Calculated properties

ordered Ge0.5Si0.5O2 (I4_1md, #109), +1% [110] uniaxial strain | revPBE+D3(BJ) | hole mass (harmonic mean over directions): 1.363 m_e
YCd3 (Fm-3m) | DFT-r2SCAN | density of states within about 0.2 eV of the Fermi level: 0.302 states/eV per atom | mean Fermi velocity: 9.021 10⁵ m/s
NaVPO5 (C2/c, #15), ferromagnetic (001) planes stacked antiferromagnetically | AM05 | volume: 11 Å³ per atom [expt.: NaVPO5 (P21/c): volume = 11.10 Å³/atom (293 K, diffraction)]
Ge3Si (P-4m2), +2% uniaxial strain along [001], other dimensions held | DFT-PBE | lowest optical phonon at the zone centre (negative if imaginary): 83.92 cm⁻¹
RuCuAl (F-43m, #216) | DFT-PBEsol | longitudinal speed of sound in a polycrystal: 5.033 km/s | transverse speed of sound in a polycrystal: 1.484 km/s | elastic Debye temperature: 205.7 K
zinc-blende InSb (F-43m, #216) | PET-OMat-S (machine-learned potential) (remark: without LO-TO splitting) | top optical phonon: 161 cm⁻¹ [expt.: highest zone-centre phonon = 180 cm⁻¹ (zinc blende, Raman spectroscopy)]
Cu2ScGaO4 (P-3m1, #164) | SevenNet-0 (machine-learned potential) | bulk modulus: 136 GPa
GaSe, two-dimensional (2D) nanosheet | DFT-PBEsol | lowest optical phonon at the zone centre (negative if imaginary): 53.38 cm⁻¹
WRuGeSi3 (P4mm, #99) | SevenNet-l3i5 (machine-learned potential) (remark: without LO-TO splitting) | top optical phonon: 540 cm⁻¹
γ-TiCu (P4/nmm), +1% biaxial strain in the (100) plane | DFT-PBEsol | lattice constant c: 5.901 Å | density: 6.618 g/cm³ | mean distance to the nearest neighbour: 2.574 Å | shortest distance from Ti to its first shell of neighbours: 2.616 Å | longest distance from Ti to its first shell of neighbours: 3.158 Å | strain normal to the (100) plane: -1.226 % [expt.: unstrained TiCu (θ-TiCu, P4/nmm): a = 3.118, c = 5.921 Å; unstrained TiCu (amorphous): density = 6.25 g/cm³]
Ba2RuTaO6 (Fm-3m, #225) | r²SCAN+rVV10 | density of states within about 0.2 eV of the Fermi level: 0.340 states/eV per atom | spin polarisation near the Fermi level: -99.87 % | largest spin moment on one atom: 0.768 μB
CdZn5S3Se3 (P3m1, #156), applied [1-100]–[11-20] shear of +1.5% | DFT-PBE | mean electron mass: 0.12 electron masses
ordered Sn0.125Si0.875 (P3m1, #156) | DFT-r2SCAN | volume: 22 Å³ per atom
CdNi2Cl6, two-dimensional (2D) nanosheet, fixed MnNi2Cl6 cell | vdW-DF2 | largest spin moment on one atom: 1.477 μB
Ti2HfCN2 (P3m1, #156) | SevenNet-l3i5 (machine-learned potential) | bulk modulus: 261 GPa
HfSiSe4 (P-4m2, #115) | DFT-PBE | energy of formation: -0.5 eV per atom